SrGaGeH in P3m1
functional: PBE
remark: without LO-TO splitting
highest-frequency Γ mode without LO–TO splitting: 1094 1/cm

h-BN in P63/mmc, -0.75% biaxial strain in the (0001) plane
functional: LDA
remark: without LO-TO splitting
highest-frequency Γ mode without LO–TO splitting: 1439 1/cm
measured: unstrained BN (hexagonal, AA' stacking, P63/mmc): highest zone-centre phonon 1366 cm⁻¹ (Raman spectroscopy)

TeN2 in P63/mmc, keeping the WN2 lattice
functional: PET-OMat-S (machine-learned potential)
remark: without LO-TO splitting
highest-frequency Γ mode without LO–TO splitting: 1488 1/cm

WMoO6 in P4mm
functional: PET-OMAD-S (machine-learned potential)
remark: without LO-TO splitting
highest-frequency Γ mode without LO–TO splitting: 997 1/cm